With DFT-HSE06, we obtain for K2NiF4-type Ca2GeO4 (space group No. 139) an a-axis length of 3.734 Å, a lattice parameter c of 11.72 Å, a volumetric mass density of 4.406 g/cm3, an average nearest-neighbor distance of 1.987 Å, a shortest bond length from Ca to its first coordination sphere of 2.267 Å and a longest Ca bond length in the first coordination shell of 2.646 Å. In experiments on Ca2GeO4 (I4/mmm), a = 3.7, c = 11.88 Å (K2NiF4 type, 298 K, X-ray powder diffraction) and the density is 4.42 g/cm³ (K2NiF4 type, 298 K, X-ray density, X-ray powder diffraction). With DFT-r2SCAN, we obtain for MgLaNi4 (space group F-43m) an a-axis length of 7.073 Å, a volumetric mass density of 7.471 g/cm3, an average nearest-neighbor distance of 2.619 Å, a shortest bond length from Mg to its first coordination sphere of 2.928 Å and a longest Mg bond length in the first coordination shell of 3.063 Å. As measured, it has a = 7.179 Å (MgCu4Sn type). With DFT-PBEsol, we obtain for RbZn4As3 (space group P4/mmm) an a-axis length of 4.134 Å, a lattice parameter c of 10.22 Å, a volumetric mass density of 5.436 g/cm3, an average nearest-neighbor distance of 2.645 Å, a shortest bond length from As to its first coordination sphere of 2.489 Å and a longest As bond length in the first coordination shell of 2.623 Å. Experimentally, RbZn4As3 (P4/mmm) has a = 4.171, c = 10.355 Å (200 K, diffraction). With DFT-r2SCAN, we obtain for Ga7P2As4Sb (space group No. 160) an a-axis length of 4.011 Å, a lattice parameter c of 68.84 Å, a volumetric mass density of 5.045 g/cm3 and an average nearest-neighbor distance of 2.431 Å. Calculations on C12H32N2O9 (space group No. 5) with rVV10 yield an a-axis length of 10.13 Å, a length of lattice vector b of 7.316 Å, a volumetric mass density of 1.332 g/cm3, an average nearest-neighbor distance of 1.091 Å and a conventional unit cell angle β of 93.11 degrees. Experimentally, it has a = 10.073, b = 7.394, c = 12.194 Å (120 K, X-ray diffraction, on the paper's own axes). Calculations on Mo2TiS8 (space group No. 164) (at a pressure of 2 GPa) with r2SCAN+D3(BJ) yield an a-axis length of 7.035 Å, a lattice parameter c of 5.622 Å, a volumetric mass density of 3.420 g/cm3, an average nearest-neighbor distance of 2.183 Å, a shortest bond length from Ti to its first coordination sphere of 2.377 Å and a longest Ti bond length in the first coordination shell of 2.377 Å. Calculations on C6H6IP (space group No. 11) (at a pressure of 2 GPa) with HSE06+D3 yield an a-axis length of 7.303 Å, a length of lattice vector b of 6.435 Å, a lattice parameter c of 6.938 Å, a volumetric mass density of 2.406 g/cm3, an average nearest-neighbor distance of 1.245 Å and a shortest bond length from P to its first coordination sphere of 1.710 Å. With DFT-r2SCAN, we obtain for InAuPdZr (space group No. 216) (-1% (111) biaxial strain) an a-axis length of 6.654 Å, a volumetric mass density of 11.49 g/cm3, an average nearest-neighbor distance of 2.867 Å, a shortest bond length from Zr to its first coordination sphere of 2.868 Å, a longest Zr bond length in the first coordination shell of 2.921 Å and a lattice strain perpendicular to the (111) planes of 0.914 %. Calculations on ScGeSbSe4 (space group R3m) (-0.8% biaxial strain in the (0001) plane) with r2SCAN+rVV10 yield an a-axis length of 3.870 Å, a lattice parameter c of 40.33 Å, a volumetric mass density of 5.289 g/cm3, an average nearest-neighbor distance of 2.680 Å, a shortest bond length from Sb to its first coordination sphere of 2.735 Å and a longest Sb bond length in the first coordination shell of 3.055 Å. With DFT-r2SCAN, we obtain for Hf3Si2 (space group No. 127) an a-axis length of 6.999 Å, a lattice parameter c of 3.661 Å, a volumetric mass density of 10.96 g/cm3 and an average nearest-neighbor distance of 2.621 Å. Experiment gives it a = 7 Å (U3Si2 type) and a density of 10.92 g/cm³ (U3Si2 type). With DFT-r2SCAN, we obtain for Al4Ir6Rh3Ag3 (space group No. 8) (at a pressure of 2 GPa) an a-axis length of 10.74 Å, a length of lattice vector b of 7.994 Å, a lattice parameter c of 7.223 Å, a volumetric mass density of 13.63 g/cm3, an average nearest-neighbor distance of 2.559 Å and a shortest bond length from Al to its first coordination sphere of 2.484 Å. With r2SCAN+D3(BJ), we obtain for Al3Ga2B3N8 (space group No. 187) an a-axis length of 2.957 Å, a lattice parameter c of 27.95 Å, a volumetric mass density of 2.863 g/cm3 and an average nearest-neighbor distance of 1.707 Å.